MgCdGe2P4 (I-4) by GGA-PBEsol → volume 22.0 Å³/atom
Nb3CN2 (P-6m2), W incorporated on the Nb sublattice (next to 3 C and 3 N), 1/12 substitution by GGA-PBEsol → density of states within about 0.4 eV of the Fermi level 0.340 states/eV per atom
W2B (I4/mcm), (101) surface, 5.4 Å film by DFT-LDA → work function 4.26 eV
hP12-tungsten diboride (P63/mmc), neutral missing B atom (site 1 of 3), 48-atom supercell by GGA-PBEsol → density of states within about 0.4 eV of the Fermi level 0.300 states/eV per atom
CoNiB (Ima2), (010) slab, 4.9 Å slab by GGA-PBEsol → mean distance to the nearest neighbour 1.972 Å, distance between the film's outermost nuclei 3.940 Å, shortest distance between two atoms 1.951 Å
ScCu2N2I (P-6m2), (11-20) slab, 8.1 Å slab by r²SCAN → surface energy 0.48 J/m2
CuAl3 (P4/mmm), neutral missing Cu atom, supercell size: 32 atoms, chemical potential limit: Cu-rich by PET-OMAD-S (machine-learned potential) → formation energy 0.70 eV
cuprite (red copper oxide), (111) slab, 4.9 Å slab by HSE → electron affinity 3.93 eV [lab value: Cu2O (cuprite, Pn-3m): electron affinity 3.1 eV (300 K, approximate)]
strontium disilicide (SrSi2), (001) film, ~8 Å thick by DFT-LDA → work function 3.81 eV
rutile GeO2 (P42/mnm), (100) surface, 9.0 Å film by HSE06@PBE → ionization potential 9.77 eV
WMoS2Se2 (Cm) by HSE06@PBE → theoretical band gap 1.33 eV [lab value: WMoS2Se2 (alloy, P63/mmc): optical gap 1.74 eV (nanostructure, UV-Vis absorbance)]
hafnium titanate (HfTiO4) (I-4m2), (100) slab, 7.8 Å slab by GGA-PBE → theoretical band gap 2.96 eV [lab value: HfTiO4 (orthorhombic, Pbcn): optical gap 3.42 eV (film, annealed, indirect allowed transition, XPS Hf:Ti 0.38:0.62, optical absorption)]
hafnium zirconate (HfZrO4) (P21/m), (010) slab, 3.6 Å slab by GGA-PBE → ionization potential 6.24 eV
ilmenite lithium metaniobate by GGA-PBE → static dielectric constant 25.0 [lab value: LiNbO3 (R3c): static permittivity 28 (single crystal, along polar axis)]
Zn2SnSiN4 (Pc) by PET-OMat-S (machine-learned potential) → formation energy -0.41 eV/atom
antiperovskite Mn3AgN (Pm-3m) by GGA-PBE → magnetic moment 2.03 μB/atom